Simulation summary

r2SCAN run on ordered Ta1.8Nb0.2O5 in I-4 finished: mean atomic volume = 13.7 Å³ per atom
r2SCAN run on Cs4K2CuSi2O8 in P42/mnm finished: mean atomic volume = 19.7 Å³ per atom [experiment: volume 19.41 Å³/atom (diffraction)]
r2SCAN run on HfTe3O8 in Ia-3 finished: mean atomic volume = 15.2 Å³ per atom [experiment: volume 14.99 Å³/atom (diffraction)]
r2SCAN run on In7RhGeO8 in F-43m finished: mean atomic volume = 15.3 Å³ per atom